DFT results

At the HSE06@PBE level, GeSiO4(001) (C2) (film thickness 12.7 Å) shows a calculated lowest direct band-gap energy E_dir of 4.778 eV.

When bulk PbI2 (P-3m1) is measured, the band gap is 2.32 eV (298 K, direct). At the LDA level, a sheet of 2H-PbI2 (P-3m1) (3 layers) shows a calculated lowest direct band-gap energy E_dir of 2.159 eV.

In the lab, bulk ZnSe (zincblende, F-43m) shows a band gap of 2.67 eV. At the HSE06@PBE level, cubic zinc selenide(110) (film thickness 11.9 Å) shows a calculated lowest direct band-gap energy E_dir of 2.742 eV.

In experiments on bulk C (diamond, Fd-3m), the smallest direct gap is 7.4 eV (298 K). According to HSE06@PBE, a (110)-oriented surface of diamond (carbon) (d_slab = 10.1 Å, hydrogen termination) has a calculated lowest direct band-gap energy E_dir of 2.833 eV.

According to LDA, a free-standing 2D crystal of BiSbSe3 (R3m) (layer count 1) has a calculated lowest direct band-gap energy E_dir of 1.051 eV.

At the PBE+D3(BJ) level, the (11-20) surface of Sr2NF (R-3m) (7.6 Å film) shows a calculated lowest direct band-gap energy E_dir of 0.638 eV.

At the r2SCAN level, Al3P2As (P3m1) shows a calculated lowest direct band-gap energy E_dir of 2.902 eV.

Experiment gives bulk In2O3 (cubic, Ia-3) a band gap of 2.8 eV (direct). According to LDA (VWN), corundum-type indium oxide(0001) (R-3c) (film thickness 9.7 Å) has a calculated lowest direct band-gap energy E_dir of 1.393 eV.

According to LDA, LiSrSb(010) (Pnma) (film thickness 9.5 Å) has a calculated lowest direct band-gap energy E_dir of 1.024 eV.

According to WC, γ-lithium aluminate(001) (film thickness 6.3 Å) has a calculated lowest direct band-gap energy E_dir of 3.792 eV.

Experimentally, CsAuBr3 (I4/mmm) has an optical gap of 1.6 eV (distorted perovskite, optical reflectivity). At the HSE06@PBE level, CsAuBr3 perovskite (I4/mmm) shows a calculated lowest direct band-gap energy E_dir of 1.338 eV.

Experiment gives bulk NaInO2 (rhombohedral delafossite, R-3m) a band gap of 3.9 eV (powder, diffuse reflectance spectroscopy). According to HSE06@PBE, the (10-10) surface of NaInO2 (R-3m) (5.7 Å film) has a calculated lowest direct band-gap energy E_dir of 2.090 eV.

Experimentally, SiO2 (P42/mnm) has an optical gap of 8.75 eV (single crystal, 290 K, optical absorption threshold). At the AM05 level, SiO2 (I-4) shows a calculated lowest direct band-gap energy E_dir of 6.110 eV.

According to PBEsol, InGaAl2P4(010) (Cm) (film thickness 4.0 Å) has a calculated lowest direct band-gap energy E_dir of 2.185 eV.

At the LDA level, hexagonal yttrium oxysulfide(11-20) (film thickness 7.5 Å) shows a calculated lowest direct band-gap energy E_dir of 2.538 eV.

According to PBEsol, a (100) surface slab of ZnO (zinc oxide) (roughly 11 angstroms thick) has a calculated lowest direct band-gap energy E_dir of 0.971 eV.

At the r2SCAN level, TiSnSe(11-20) (P3m1) (film thickness 6.7 Å) (remark: doubtful: the gap is so narrow that the bands may be crossed or inverted) shows a calculated lowest direct band-gap energy E_dir of 0.098 eV.

When bulk SnSe (orthorhombic layered Pmcn, Pnma) is measured, the smallest direct gap is 1.05 eV (300 K, polarised white-light reflection/transmission). According to WC, the (001) surface of rock-salt SnSe (Fm-3m) (9.0 Å film) has a calculated lowest direct band-gap energy E_dir of 0.282 eV.

At the HSE06 level, a free-standing 2D crystal of In3GaTe2Se2 (Cm) (2-layer slab) shows a calculated lowest direct band-gap energy E_dir of 1.460 eV.

Measurements on GaTe (P63/mmc) find a smallest direct gap of 1.45 eV (film, optical transmission). At the HSE06@PBE level, a free-standing 2D crystal of GaTe (gallium telluride) (R3m) (layer count 1) shows a calculated lowest direct band-gap energy E_dir of 2.634 eV.

At the PBE+D3(BJ) level, a free-standing 2D crystal of Sb4SeTe5 (Cm) (layer count 1) shows a calculated lowest direct band-gap energy E_dir of 0.844 eV.

Measurements on In0.25Ga0.75N (alloy, wurtzite, P63mc) find a band gap of 2.71 eV (film, spectroscopic ellipsometry). According to LDA, Ga3InN4(010) (Cm) (film thickness 8.3 Å) has a calculated lowest direct band-gap energy E_dir of 1.040 eV.

In experiments on bulk AgGaS2 (I-42d), the band gap is 2.73 eV. According to PBE, chalcopyrite silver gallium sulfide(110) (film thickness 7.9 Å) has a calculated lowest direct band-gap energy E_dir of 1.833 eV.

According to vdW-DF-cx, Hf3ZrS8 (C2/m) has a calculated lowest direct band-gap energy E_dir of 0.706 eV.

In the lab, Ga3AlN4 (alloy, P63mc) shows a band gap of 3.95 eV (film, 106 nm, 300 K, spectroscopic ellipsometry). According to HSE06@PBE, Ga3AlN4(11-20) (P3m1) (film thickness 4.8 Å) has a calculated lowest direct band-gap energy E_dir of 2.524 eV.

At the revPBE level, Sc2TaNbO8(001) (Immm) (film thickness 6.8 Å) shows a calculated lowest direct band-gap energy E_dir of 3.194 eV.

When bulk Sb2Se3 (orthorhombic, Pnma) is measured, the smallest direct gap is 1.17 eV (298 K). According to SCAN, a free-standing 2D crystal of Sb2Se3 (antimony selenide) (Pnma) (2-layer slab) has a calculated lowest direct band-gap energy E_dir of 1.035 eV.

When bulk Sb2SeTe2 (R-3m) is measured, the band gap is 0.34 eV (296 K, optical transmission). At the HSE06@PBE level, a free-standing 2D crystal of Sb2SeTe2 (Pm) (2-layer slab) shows a calculated lowest direct band-gap energy E_dir of 0.644 eV.

Experiment gives bulk Al2O3 (R-3c) a band gap of 8.8 eV. According to PBEsol, theta-alumina(001) (film thickness 16.4 Å) has a calculated lowest direct band-gap energy E_dir of 2.848 eV.

As measured, BiTeCl (P63mc) has a band gap of 0.77 eV (an absorption edge that doping may raise slightly, at 5 K, by infrared transmission, on thin flakes). According to LDA, a free-standing 2D crystal of BiTeCl (bismuth tellurochloride) (P63mc) (2-layer slab) has a calculated lowest direct band-gap energy E_dir of 1.103 eV.

At the HSE06@PBE level, Mo2S3Se (Cm) shows a calculated lowest direct band-gap energy E_dir of 1.965 eV.

Experimentally, bulk Ga2O3 (α (corundum), R-3c) has a smallest direct gap of 5.3 eV. According to LDA, alpha-gallium oxide(0001) (film thickness 11.2 Å) has a calculated lowest direct band-gap energy E_dir of 2.827 eV.